First-principles data

| Compound | Symmetry | Case | measured | Method | Remark | Result |
|---|---|---|---|---|---|---|
| Cd3HgSe2Te2 | Pmm2 | - | - | DFT (LDA) | - | formation energy from the elements -0.36 eV atom⁻¹ |
| AgCuIn₂ | Pmm2 | - | - | DFT (LDA) | - | formation energy from the elements 0.10 eV atom⁻¹ |
| InGaP₂ | P3m1 | - | Ga0.5In0.5P (alloy, F-43m): band gap 1.9 eV (298 K, direct, random alloy (disordered Ga/In)) | DFT-PBE | - | calculated VBM–CBM gap 0.50 eV |
| NaYSn₂O₆ | P4/mmm | - | - | SevenNet-l3i5 (machine-learned potential) | - | C44 59.94 GPa; Poisson's ratio from the Hill-averaged bulk and shear moduli 0.287; polycrystalline P-wave velocity 6.748 km s⁻¹; polycrystalline transverse sound velocity 3.689 km s⁻¹; θD from elastic constants 517.9 K |
| GeSiO₄ | Cmmm | - | - | PBEsol+D3(BJ) | - | calculated VBM–CBM gap 2.87 eV |
| ScInN₂ | P4/mmm | - | - | DFT-PBE | - | bulk modulus K 178 GPa |
| Al₃PSb₂ | Imm2 | - | - | PET-OMat-S (machine-learned potential) | - | formation energy from the elements -0.27 eV atom⁻¹ |
| face-centered cubic iridium | - | - | volume 14.15 Å³/atom (diffraction) | DFT-PBEsol | - | V/N 14.1 Å³ per atom |
| ZrVSiGe | Pmm2 | -1.2% biaxial strain in the (001) plane | - | vdW-DF-cx | - | V/N 16.1 Å³ per atom |
| Pb3ZnS2Se2 | I4/mmm | - | - | DFT-PBE | doubtful: the gap is so narrow that the bands may be inverted | mh* (harmonic average over directions) 0.167 m₀ |
| CsGeI₂Br | Pmmm | +2% biaxial strain in the (001) plane, other dimensions held | - | DFT-PBE | - | calculated Eg^dir 1.827 eV |
| In₂PAs | Pm | - | - | RPBE+D3 | doubtful: the gap is so narrow that the bands may be inverted | electron band mass 0.02 m₀ |
| BaCaHf₂O₆ | Fm3̄m | - | - | DFT-r2SCAN | - | V/N 14.1 Å³ per atom |
| NaNbO₂S | P4/mmm | at 5 GPa | - | optB88-vdW | doubtful | mh* (harmonic average over directions) 0.413 m₀ |
| Ga₂Al₅As₇ | C2 | -1.5% biaxial strain in the (100) plane | - | DFT-PBEsol | - | V/N 22.6 Å³ per atom |
| InAl3AsP3 | Cm | - | - | DFT-r2SCAN | - | mean bond length between the P site and its 4 nearest neighbours 2.429 Å |